Ca2VO3 (Immm), +1.6% uniaxial strain along [010], other dimensions held; vdW-DF-cx; largest single-site spin moment (m_max): 2.504 μ_B
RbFeSe2 (C2/c, monoclinic), (010) biaxial strain, ε = +1.6%; r2SCAN+rVV10; largest single-site spin moment (m_max): 3.512 μ_B [experimental value: unstrained RbFeSe2 (C2/c): ordered moment 2.66 μB (for Fe, by neutron diffraction)]
Tl2MnSnTe4 (I-42m, tetragonal); PBEsol+SOC; largest single-site spin moment (m_max): 4.172 μ_B; maximum absolute m_orb over all atomic sites: 0.037 μ_B
KFe2IO6 (R3, rhombohedral); LDA+U; largest single-site spin moment (m_max): 4.077 μ_B
CdMn2TiO6 (R3, rhombohedral), cell parameters taken from CdMn2SnO6; OFR2; largest single-site spin moment (m_max): 4.403 μ_B
Cu2CoHfSe4 (I-42m, tetragonal); sX-LDA; largest single-site spin moment (m_max): 2.749 μ_B
FeNbO4 (iron(III) niobate) (Cmmm, orthorhombic); mBEEF (remark: not the ground state); largest single-site spin moment (m_max): 4.153 μ_B
Cd2MnS3 (P63mc), +3% biaxial strain in the (11-20) plane; r2SCAN (remark: not the ground state); largest single-site spin moment (m_max): 4.468 μ_B; energy relative to the unstrained structure: 11.41 meV atom⁻¹; ⟨σ∥⟩ (tension positive): 2.573 GPa